Calculated properties

| crystal | space group | system | theory | remark | result | experiment |
|---|---|---|---|---|---|---|
| N1 V1 (110) surface | F-43m, no. 216 | d<sub>slab</sub> = 10.8 Å | DFT (PBEsol) | - | E<sub>vac</sub> − E<sub>F</sub> 4.52 eV | N1 V1 (Fm-3m): work function = 2.75 eV (thermionic emission) |
| Al2 Cu1 Mn1 (110) surface | P4/mmm, no. 123 | d<sub>slab</sub> = 7.9 Å | DFT-LDA | doubtful: it includes the strain energy of another functional's geometry | E<sub>surf</sub> 1.84 J/m² | - |
| In3 K1 (110) surface | Fm-3m, no. 225 | d<sub>slab</sub> = 8.0 Å | DFT (PBEsol) | doubtful | electronic density of states near the Fermi level (within about 0.2 eV) 0.436 states/eV per atom | - |
| MgSbSe3 | - | sheet | DFT (PBE) | - | VBM depth below vacuum 6.01 eV | - |
| Al4 Ti1 (001) surface | Immm, no. 71 | d<sub>slab</sub> = 14.0 Å | PET-OMat-S (machine-learned potential) | - | E<sub>surf</sub> 1.45 J/m² | - |
| rhombohedral Bi | R-3m | (0001) surface, 3.9 Å film | DFT (PBEsol) | - | VBM depth below vacuum 4.71 eV | - |
| Hf2 Mg1 O5 (001) surface | Cmcm, no. 63 | d<sub>slab</sub> = 15.5 Å | DFT (PBEsol) | - | CBM depth below vacuum 1.75 eV | - |
| W3Mo2 | C2/m | (100) surface, 19.5 Å film | DFT-LDA | - | E<sub>vac</sub> − E<sub>F</sub> 4.60 eV | - |
| příbramite (CuSbSe<sub>2</sub>) | - | (010) surface, d<sub>slab</sub> = 8.1 Å | DFT (PBEsol) | - | VBM depth below vacuum 4.72 eV | CuSbSe2 (Pnma): ionisation energy = 4.88 eV (hydrazine solution-processed film) |
| Mg1 O2 Zn1 | P4/mmm, no. 123 | - | DFT (PBEsol) | - | mean atomic volume 9.8 Å3/atom | - |
| α-SnS | Pnma | (110) surface, 5.7 Å film | MS2 | - | VBM depth below vacuum 5.33 eV | SnS (Pnma): ionisation energy = 4.71 eV (single crystal, 300 K, XPS) |
| In5PAs4 | I-4m2 | (100) surface, 4.3 Å film | r2SCAN meta-GGA | - | VBM depth below vacuum 5.37 eV | - |
| sphalerite-type CdTe (110) surface | - | d<sub>slab</sub> = 9.3 Å | HSE06@PBE | - | CBM depth below vacuum 3.69 eV | CdTe (F-43m): electron affinity = 4.28 eV |
| Br1 Cl1 Na2 (11-20) surface | R-3m, no. 166 | d<sub>slab</sub> = 10.4 Å | HSE03 | - | computed energy band gap 4.75 eV | - |
| Fe3 Mn2 | Immm, no. 71 | - | MEAM (force field) | - | mean atomic volume 12.0 Å3/atom | - |
| ZrO2 | Pca21 | neutral Zr vacancy, 24-atom cell | DFT (PBE) | doubtful: the moment doesn't fit the electron count, so bands are partly filled on this k-mesh | M<sub>tot</sub> per cell 2.547 Bohr magnetons; maximum site-projected spin moment 0.433 Bohr magnetons | - |
| Ge3 Sn1 | P-4m2, no. 115 | aluminum substitutional on germanium (AlGe) (next to 4 Ge), x_Al = 4.17% | DFT (PBEsol) | doubtful: the k-mesh, or the interpolation on it, may be too coarse | electronic density of states near the Fermi level (within about 0.4 eV) 0.170 states/eV per atom | - |
| Au1 Cd1 | P-6m2, no. 187 | - | DFT (PBEsol) | - | lattice parameter a 3.018 angstrom; c-axis lattice parameter 4.638 angstrom; ρ<sub>calc</sub> 14.05 g/cm³; mean nearest-neighbor separation 2.901 angstrom; shortest interatomic distance 2.901 angstrom | Au1 Cd1 (trigonal, P31m): density = 14.02 g/cm³ (298 K, X-ray density, X-ray diffraction) |
| Ti2SiGe | C2/m | - | PET-MAD-S 1.6 (machine-learned potential) | - | G<sub>Hill</sub> 41.41 GPa; VRH Young's modulus 111.5 GPa | - |
| O4 Ti1 Zr1 | Pc, no. 7 | neutral oxygen vacancy defect (VO) (site 3 of 4), calculated in a cell of 24 atoms | r2SCAN meta-GGA | - | mean outward relaxation of the nearest neighbours around the defect 0.017 angstrom; largest displacement magnitude among host-lattice atoms 0.201 angstrom | - |
| Ge2 Ni1 Pd1 | Pmn2<sub>1</sub>, no. 31 | - | DFT (PBE) | - | formation energy per atom -0.34 eV/atom | - |
| Al2 Cu2 Ti3 | I4mm, no. 107 | platinum substitutional on copper (PtCu) (site 2 of 2), x_Pt = 25% | WC | - | electronic density of states near the Fermi level (within about 0.4 eV) 0.755 states/eV per atom | - |
| B2 RuAl | Pm-3m | (110) surface, 4.2 Å film | AM05 | - | E<sub>vac</sub> − E<sub>F</sub> 4.55 eV | - |
| chalcopyrite AgGaTe<sub>2</sub> | - | zinc substitutional on silver (ZnAg), 1 in every 8 substituted | PBE+D3 | - | computed E<sub>LUMO</sub> − E<sub>HOMO</sub> 0.000 eV | - |
| β-Si3N4 | P63/m | C substituting for N (site 2 of 2), 1 in 16 | DFT (PBE) | - | energy of substitution 3.35 eV | - |
| Mo1 S1 Se1 | Cm, no. 8 | sheet, 1L nanosheet | HSE06@PBE | - | computed energy band gap 2.01 eV | Mo1 S1 Se1 (P3m1): band gap = 1.96 eV (film, 1 layer, 13 K, scanning tunnelling spectroscopy) |
| FeCoB2 | Pmc21 | (010) surface, 11.7 Å film | DFT (PBEsol) | - | E<sub>surf</sub> 3.53 J/m² | - |
| Al2 P1 Sb1 (11-20) surface | P3m1, no. 156 | d<sub>slab</sub> = 4.1 Å | HSE06@PBE | - | CBM depth below vacuum 3.52 eV | - |
| Na2H6SeSO10 | P1 | Pb substituting for Na (site 1 of 2), 1 in 4 | DFT-LDA | - | M<sub>tot</sub> per cell 1 Bohr magnetons; maximum site-projected spin moment 0.312 Bohr magnetons | - |
| Ge3 Sn1 Te4 (010) surface | Cm, no. 8 | d<sub>slab</sub> = 8.4 Å | HSE06 hybrid DFT | - | computed energy band gap 0.84 eV | - |
| pyrite-type SiP<sub>2</sub> (001) surface | - | d<sub>slab</sub> = 8.5 Å | r2SCAN meta-GGA | - | E<sub>vac</sub> − E<sub>F</sub> 5.10 eV | - |
| 2H-WSSe | P63mc | - | PBE+D3(BJ) | - | mean atomic volume 18.6 Å3/atom | - |